Calculated properties

HSE06 predicts that Ga at the In position (Ga$_{\mathrm{In}}$) in chalcopyrite CuInTe$_2$ (1 in 8) has a theoretical maximum gap around the Fermi energy of 1.081 eV and a theoretical HOMO-LUMO energy gap ΔE$_{HL}$ of 1.081 eV. As measured, undoped CuInTe2 (I-42d) has a band gap of 0.98 eV.
mBEEF predicts that a (010)-oriented Ag2 Ba3 Sn2 surface (space group C2/m, #12) (9.9 Å film) has a vacuum work function of 2.67 eV.
r2SCAN+D3(BJ)-ATM predicts that a neutral Sc monovacancy (V$_{\mathrm{Sc}}$) (11-fold site) in Ga2 Sc5 Si1 (space group Fmmm, #69) (32-atom cell) has a density of electronic states g(E) within roughly 0.4 eV on either side of the Fermi level of 0.845 states/eV per atom.
HSE06 predicts that a (10$\bar{1}$0)-oriented Cu2 Mg1 Pd3 surface (space group P$\bar{3}$m1, #164) (14.7 Å film) has a vacuum work function of 4.43 eV.
r2SCAN predicts that Ga at the Cu position (Ga$_{\mathrm{Cu}}$) in Cu2 S3 Si1 (space group Cmc2$_1$, #36) (1 in 12) has a unit-cell edge length a of 10.96 Å, a unit-cell edge length b of 6.393 Å, a lattice parameter c of 6.085 Å, an average bond length at the dopant site (4 nearest neighbors) of 2.520 Å and an atomic volume change ΔΩ/Ω$_0$ of 1.858 %.
r2SCAN predicts that As2 O1 Ti6 (space group C2/m, #12) has a cell volume per atom of 14.6 Å³/atom.
HISS predicts that Ca4 Cu1 Ir1 (space group C2/c, #15) has a density of electronic states g(E) within roughly 0.4 eV on either side of the Fermi level of 0.418 states/eV per atom.
PET-OMat-S (machine-learned potential) gives Co1 Fe1 Ni3 Pt4 (space group Cm, #8) an E$_f$ of -0.14 eV per atom.
r2SCAN gives Al1 Rh2 Ta1 (space group P4/mmm, #123) an E$_f$ of -0.86 eV per atom.
r2SCAN predicts that a (10-10) film of YbZnPb (about 8 Å thick, with Hg for the outermost Zn) (remark: doubtful) has a density of electronic states g(E) within roughly 0.2 eV on either side of the Fermi level of 0.492 states/eV per atom.
v2-sregTM gives a (010)-oriented Ba1 Ge2 Sr1 surface (space group Pmc2$_1$, #26) (12.5 Å film) a vacuum work function of 2.57 eV.
HSE06 predicts that Mg3Zr4 (space group P63/m) has a density of electronic states g(E) within roughly 0.4 eV on either side of the Fermi level of 0.656 states/eV per atom.
HSE06 predicts that Au3Zn13 (space group Amm2) has a density of electronic states g(E) within roughly 0.4 eV on either side of the Fermi level of 0.265 states/eV per atom.
SevenNet-l3i5 (machine-learned potential) predicts that Nb2 Ta5 (space group I4/mmm, #139) has a cell volume per atom of 18.3 Å³/atom.
r2SCAN gives the (11-20) surface of Zr6AlN (space group R-3) (4.2 Å film) an average nearest-neighbor distance of 2.286 Å, a z$_{max}$ − z$_{min}$ of the slab's atomic positions of 3.146 Å and a separation of the closest pair of atoms of 2.103 Å.
r2SCAN predicts that Re at the W position (Re$_{\mathrm{W}}$) (next to 3 Mo, 4 Ta and 7 W) in Mo1 Ta2 W4 (space group R$\bar{3}$m, #166) (1 in 16) has a unit-cell edge length a of 4.506 Å, a lattice parameter c of 19.49 Å, an average bond length at the dopant site (14 nearest neighbors) of 2.944 Å and an atomic volume change ΔΩ/Ω$_0$ of -0.232 %.
HISS gives Al1 Hf1 Ir2 Sr1 (space group I$\bar{4}$m2, #119) a density of electronic states g(E) within roughly 0.4 eV on either side of the Fermi level of 0.407 states/eV per atom.
PBEsol predicts that a (11$\bar{2}$0)-oriented Co1 Ir1 surface (space group P$\bar{6}$m2, #187) (4.0 Å film) has a density of electronic states g(E) within roughly 0.2 eV on either side of the Fermi level of 1.536 states/eV per atom, a DOS spin polarization near E$_F$ of -40.29 % and a largest local magnetic moment (spin contribution) of 1.818 μB.
r2SCAN gives Au2 Pd1 Sb2 Sn2 (space group C2/m, #12) a separation of the closest pair of atoms of 2.717 Å.
r2SCAN predicts that a neutral Y monovacancy (V$_{\mathrm{Y}}$) in C1 Se1 Y2 (space group P6$_3$/mmc, #194) (32-atom cell) has a theoretical maximum gap around the Fermi energy of 0.389 eV and a theoretical HOMO-LUMO energy gap ΔE$_{HL}$ of 0.000 eV.
revTPSS gives a (100)-oriented Be2 N2 Sr1 surface (space group I4/mcm, #140) (11.2 Å film) a valence band maximum below the vacuum level of 4.76 eV.
r2SCAN gives neutral antisite P on the Al sublattice (P$_{\mathrm{Al}}$) (site 1 of 5) in Al5 As3 In2 P4 (space group R3m, #160) (42-atom cell, from the pure elements) an E$_{form}$ of 3.26 eV.
LDA predicts that a neutral Ca monovacancy (V$_{\mathrm{Ca}}$) in Ca2 P3 Rh7 Sc1 (space group I$\bar{4}$m2, #119) (26-atom cell) has a density of electronic states g(E) within roughly 0.4 eV on either side of the Fermi level of 0.702 states/eV per atom.
PBEsol gives Co substituting for Cu in Cu3TaS3Te (space group R3m) (1 in 12) a net magnetic moment of the simulation cell (spin only) of 2 μB and a largest local magnetic moment (spin contribution) of 1.532 μB.
PBEsol predicts that a (101)-oriented Al1 Ca4 Sn3 surface (space group I4/mcm, #140) (8.0 Å film) has a theoretical E$_g$ of 0.00 eV.
HSE06 gives Co3 Ir1 Ni2 (space group P3m1, #156) a density of electronic states g(E) within roughly 0.2 eV on either side of the Fermi level of 0.348 states/eV per atom and a DOS spin polarization near E$_F$ of -30.94 %.
PBEsol gives a neutral Ru monovacancy (V$_{\mathrm{Ru}}$) in Co2 Ni1 Ru1 (space group P4/mmm, #123) (32-atom cell, from the pure elements) an E$_{form}$ of 1.38 eV.
vdW-DF2 predicts that K substituting for La in La2Sn2O7 (space group Fd-3m) (1 in 8) has a net magnetic moment of the simulation cell (spin only) of 1.983 μB and a largest local magnetic moment (spin contribution) of 0.183 μB.
PET-MAD-S 1.6 (machine-learned potential) predicts that Ag2 Ge1 S4 Sr1 (space group I222, #23) has a lowest zone-centre optic mode frequency (negative when imaginary) of 55.11 cm⁻¹.
LDA predicts that Sb at the Te position (Sb$_{\mathrm{Te}}$) (site 5 of 5) in Se5 Sn1 Te5 Zr4 (space group P3m1, #156) (1 in 15) (remark: doubtful: it includes the strain energy of another functional's geometry) has a ΔE$_{sub}$ of 1.46 eV.
PET-OMat-S (machine-learned potential) predicts that Zn at the Si position (Zn$_{\mathrm{Si}}$) in CsCl-type CoSi (space group Pm$\bar{3}$m, #221) (1 in 16) has a ΔE$_{sub}$ of -0.09 eV.
LDA gives Al2 Ti1 V1 (space group P4/mmm, #123) a density of electronic states g(E) within roughly 0.2 eV on either side of the Fermi level of 0.750 states/eV per atom and a mean carrier speed at the Fermi energy of 3.175 10⁵ m/s.